{"compound": "CsBr3", "space_group": "P-1, No. 2", "method": "evGW0@r2SCAN", "calculated energy gap [eV]": 4.58}
{"compound": "CoNi2CuAl4", "space_group": "Pmmm, No. 47", "method": "DFT (PBEsol)", "Debye temperature from elastic constants [K]": 510.9}
{"compound": "double perovskite Cs2NaScBr6", "space_group": "Fm-3m", "method": "r2SCAN meta-GGA", "ΔE_f [eV per atom]": -2.14}
{"compound": "Mg2CdZnSe4", "space_group": "R3m, No. 160", "method": "HSE06 hybrid DFT", "calculated energy gap [eV]": 2.30}
{"compound": "SrLa2SnO6", "space_group": "R3, No. 146", "method": "SCAN+rVV10", "ΔE_f [eV per atom]": -3.13}
{"compound": "In2GeSTe2", "space_group": "P3m1, No. 156", "method": "PET-OMat-S (machine-learned potential)", "remark": "without LO-TO splitting", "ω_max(Γ) [cm-1]": 181}
{"compound": "SrCaNI", "space_group": "P-3m1, No. 164", "system": "-0.5% (0001) biaxial strain", "method": "AM05", "strain energy E_s [meV/atom]": 0.446, "avg. in-plane stress (+ = tension) [GPa]": -0.597}
{"compound": "tetragonal BaMoO4", "system": "+1.6% [100] uniaxial strain", "method": "SevenNet-0 (machine-learned potential)", "atomic volume [Å³ per atom]": 17.6, "observed": "unstrained BaMoO4 (I41/a): volume 16.67 Å³/atom (298 K, diffraction)"}